Computed values

According to PBEsol+D3(BJ)-ATM, the (110) chalcopyrite AgInSe₂ surface [I4̄2d] (10.7 Å film) has a theoretical lowest direct band-gap energy E_dir of 0.959 eV. In experiments on bulk AgInSe2 (chalcopyrite, I-42d), the band gap is 1.22 eV (300 K, optical absorption).
According to r2SCAN+D3(BJ), SiH [P3̄m1] has a mean atomic volume of 15.9 Å³/atom. Experimentally, it has a volume of 17.15 Å³/atom (diffraction).
According to EAM (force field), L10 PdNi has a mean atomic volume of 13.1 Å³/atom.
At the DFT-PBEsol level, a neutral S vacancy defect (site 3 of 3) in TiSn₃S₇Te [R3m] (24-atom cell, from the pure elements) (remark: doubtful: it includes the strain energy of another functional's geometry) shows a formation energy E_f of 1.14 eV.
According to vdW-DF-cx, Hf replacing Sc in La₃Sc [Imm2] (20% Hf) has an average DOS within approximately ±0.4 eV of the Fermi level of 1.650 states/eV per atom.
According to rev-vdW-DF2, W₂Se₃Te [Pmn2₁] has a unit-cell parameter a of 3.360 Å, a cell length b of 5.809 Å, a unit cell dimension c of 13.44 Å, a theoretical density of 9.270 g/cc, an average nearest-neighbor distance of 2.578 Å and a mean spacing of neighbouring layers of 6.719 Å.
According to PET-OMat-S (machine-learned potential), the (112̄0) HfTaN₂ surface [P6̄m2] (9.1 Å film) has a surface energy of 2.07 J/m².
At the DFT-PBEsol level, the (101̄0) Fe2P-type Pt₂Ge surface [P6̄2m] (5.9 Å film) shows a surface energy of 1.64 J/m².